First-principles data

Within PET-OMAD-S+D3(BJ) (machine-learned potential), cuprite (Cu2O) is found to have a stiffness matrix element C11 of 136.9 GPa, a stiffness matrix element C12 of 141.7 GPa and a stiffness matrix element C44 of 7.48 GPa. As measured, it has a C11 of 121 GPa (cuprite, simple cubic, quoted earlier experiment), a C12 of 105 GPa and a C44 of 12.1 GPa (pulse-echo).
Within EAM (force field), Ag2Pb [Fm-3m] is found to have a stiffness matrix element C11 of 49.97 GPa, a stiffness matrix element C12 of 65.05 GPa and a stiffness matrix element C44 of -13.15 GPa.
Na2Li2OSe [R-3m] was studied in MACE-MPA-0 (machine-learned potential), where its stiffness matrix element C11 equals 22.75 GPa, its stiffness matrix element C12 equals 44.16 GPa, its stiffness matrix element C13 equals 23.30 GPa, its stiffness matrix element C33 equals 66.56 GPa and its stiffness matrix element C44 equals 22.69 GPa.
Within PET-OMAD-S (machine-learned potential), InAlBN3 [P3m1] (remark: doubtful: the cell is unstable against strain in DFT) is found to have a stiffness matrix element C11 of 170.3 GPa, a stiffness matrix element C12 of 232.1 GPa, a stiffness matrix element C13 of 109.0 GPa, a stiffness matrix element C33 of 512.6 GPa and a stiffness matrix element C44 of 73.38 GPa.
cristobalite-type GeO2 [P41212] was studied in DFT (PBEsol) (remark: doubtful), where its stiffness matrix element C11 equals 42.08 GPa.
Ti2PdZn [P4/mmm] was studied in MACE-MPA-0 (machine-learned potential), where its stiffness matrix element C11 equals 123.4 GPa, its stiffness matrix element C12 equals 132.5 GPa, its stiffness matrix element C13 equals 109.2 GPa, its stiffness matrix element C33 equals 159.2 GPa and its stiffness matrix element C44 equals 60.11 GPa.
CaZnNI [R3m] was studied in DFT (PBE) (remark: doubtful: the cell is unstable against strain in DFT), where its stiffness matrix element C11 equals 109.8 GPa, its stiffness matrix element C12 equals 57.35 GPa, its stiffness matrix element C13 equals 18.09 GPa, its stiffness matrix element C33 equals 76.66 GPa and its stiffness matrix element C44 equals -17.08 GPa.
Ag4AsBr [R-3m] was studied in PET-MAD-S 1.6 (machine-learned potential), where its stiffness matrix element C11 equals 50.16 GPa, its stiffness matrix element C12 equals 41.39 GPa, its stiffness matrix element C13 equals 26.11 GPa, its stiffness matrix element C33 equals 30.79 GPa and its stiffness matrix element C44 equals -8.05 GPa.
Within SevenNet-l3i5 (machine-learned potential), CuAg2Sn [Fm-3m] is found to have a stiffness matrix element C11 of 80.01 GPa, a stiffness matrix element C12 of 100.1 GPa and a stiffness matrix element C44 of 23.26 GPa.
GaBSF4 [F-43m] was studied in SevenNet-0 (machine-learned potential), where its stiffness matrix element C11 equals 40.07 GPa, its stiffness matrix element C12 equals 20.20 GPa and its stiffness matrix element C44 equals -16.48 GPa.
GeTi [Pm-3m] was studied in PET-OMAD-S (machine-learned potential) (remark: doubtful: the cell is unstable against strain in DFT), where its stiffness matrix element C11 equals -3.76 GPa, its stiffness matrix element C12 equals 175.9 GPa and its stiffness matrix element C44 equals -69.15 GPa.
In2GaNAs2 [P3m1] was studied in DFT (PBE) (remark: doubtful: the cell is unstable against strain in DFT), where its stiffness matrix element C11 equals -13.07 GPa, its stiffness matrix element C12 equals 129.6 GPa, its stiffness matrix element C13 equals 39.51 GPa, its stiffness matrix element C33 equals 127.7 GPa and its stiffness matrix element C44 equals 19.64 GPa.
Ni3Cu3Sn2 [R-3m] was studied in MACE-MPA-0 (machine-learned potential), where its stiffness matrix element C11 equals 221.1 GPa, its stiffness matrix element C12 equals 109.2 GPa, its stiffness matrix element C13 equals 80.34 GPa, its stiffness matrix element C33 equals 230.4 GPa and its stiffness matrix element C44 equals 23.46 GPa.
CuIn4 [I4/mmm] was studied in PET-OMAD-S (machine-learned potential), where its stiffness matrix element C11 equals 64.86 GPa, its stiffness matrix element C12 equals 38.02 GPa, its stiffness matrix element C13 equals 41.72 GPa, its stiffness matrix element C33 equals 55.91 GPa and its stiffness matrix element C44 equals -9.01 GPa.
Within PBE+D3(BJ), PbSiN2 [R3m] (remark: doubtful: the cell is unstable against strain in DFT) is found to have a stiffness matrix element C11 of 258.8 GPa, a stiffness matrix element C12 of 81.69 GPa, a stiffness matrix element C13 of 4.18 GPa, a stiffness matrix element C33 of 61.67 GPa and a stiffness matrix element C44 of -10.06 GPa.
NdRuO3 [Pm-3m] was studied in SevenNet-0 (machine-learned potential), where its stiffness matrix element C11 equals 249.8 GPa, its stiffness matrix element C12 equals 131.7 GPa and its stiffness matrix element C44 equals -6.69 GPa.
Within SevenNet-l3i5 (machine-learned potential), IrPt2NiGe2 [P-4m2] is found to have a stiffness matrix element C11 of 189.2 GPa, a stiffness matrix element C12 of 155.3 GPa, a stiffness matrix element C13 of 158.2 GPa, a stiffness matrix element C33 of 276.6 GPa and a stiffness matrix element C44 of -84.81 GPa.
Within PET-MAD-S 1.6 (machine-learned potential), LaCuAsCl [R3m] is found to have a stiffness matrix element C11 of 44.11 GPa, a stiffness matrix element C12 of 23.12 GPa, a stiffness matrix element C13 of 27.01 GPa, a stiffness matrix element C33 of 75.06 GPa and a stiffness matrix element C44 of -14.49 GPa.
Within PET-OMat-S (machine-learned potential), MnWSb2 [P-3m1] is found to have a stiffness matrix element C11 of 71.21 GPa, a stiffness matrix element C12 of 83.67 GPa, a stiffness matrix element C13 of 72.79 GPa, a stiffness matrix element C33 of 125.8 GPa and a stiffness matrix element C44 of 70.37 GPa.
Within SevenNet-0 (machine-learned potential), Na5Pb2O6 [P-31m] is found to have a stiffness matrix element C11 of 112.2 GPa, a stiffness matrix element C12 of 59.18 GPa, a stiffness matrix element C13 of 29.97 GPa, a stiffness matrix element C33 of 141.5 GPa and a stiffness matrix element C44 of -9.62 GPa.
Within DFT (PBEsol), fluorite TiO2 (remark: doubtful) is found to have a stiffness matrix element C11 of 629.9 GPa.
Within DFT (PBEsol), L12 Pt3Fe [Pm-3m] (remark: not the ground state; doubtful) is found to have a stiffness matrix element C11 of 345.9 GPa.
Within SevenNet-0 (machine-learned potential), BeNiO2 [P3m1] is found to have a stiffness matrix element C11 of 167.1 GPa, a stiffness matrix element C12 of 70.75 GPa, a stiffness matrix element C13 of 80.93 GPa, a stiffness matrix element C33 of 205.0 GPa and a stiffness matrix element C44 of -26.35 GPa.
Within PET-OMat-S (machine-learned potential), fcc Cd is found to have a stiffness matrix element C11 of 57.54 GPa, a stiffness matrix element C12 of 28.76 GPa and a stiffness matrix element C44 of -3.43 GPa.
Within PET-OMat-S (machine-learned potential), δ-TiH2 (remark: doubtful: the cell is unstable against strain in DFT) is found to have a stiffness matrix element C11 of 107.5 GPa, a stiffness matrix element C12 of 117.1 GPa and a stiffness matrix element C44 of 6.08 GPa.
Within DFT (PBEsol), K5AgS3 [P-62m] (remark: doubtful: the cell is unstable against strain in DFT) is found to have a stiffness matrix element C11 of 31.58 GPa, a stiffness matrix element C12 of 28.75 GPa, a stiffness matrix element C13 of 0.08 GPa, a stiffness matrix element C33 of 27.07 GPa and a stiffness matrix element C44 of -11.91 GPa.
Sc2AgSn [F-43m] was studied in MACE-MPA-0 (machine-learned potential) (remark: doubtful: the cell is unstable against strain in DFT), where its stiffness matrix element C11 equals 33.92 GPa, its stiffness matrix element C12 equals 63.73 GPa and its stiffness matrix element C44 equals 9.71 GPa.
Sr2ZrHfS6 [P-3m1] was studied in SevenNet-0 (machine-learned potential), where its stiffness matrix element C11 equals 56.26 GPa, its stiffness matrix element C12 equals 31.89 GPa, its stiffness matrix element C13 equals 11.85 GPa, its stiffness matrix element C33 equals 101.6 GPa and its stiffness matrix element C44 equals -71.19 GPa.
CuAl [Pm-3m] was studied in PET-OMat-S (machine-learned potential), where its stiffness matrix element C11 equals 115.4 GPa, its stiffness matrix element C12 equals 123.4 GPa and its stiffness matrix element C44 equals 55.91 GPa.
Within EAM (force field), Ta3Cu [Pm-3m] is found to have a stiffness matrix element C11 of 63.76 GPa, a stiffness matrix element C12 of 172.8 GPa and a stiffness matrix element C44 of 103.2 GPa.
Li5SbO [F-43m] was studied in MACE-MPA-0 (machine-learned potential), where its stiffness matrix element C11 equals 55.30 GPa, its stiffness matrix element C12 equals 14.61 GPa and its stiffness matrix element C44 equals -6.84 GPa.
PtNi3Ge4 [R3] was studied in PET-OMat-S (machine-learned potential), where its stiffness matrix element C11 equals 135.8 GPa, its stiffness matrix element C12 equals 136.8 GPa, its stiffness matrix element C13 equals 122.1 GPa, its stiffness matrix element C33 equals 153.8 GPa and its stiffness matrix element C44 equals 21.30 GPa.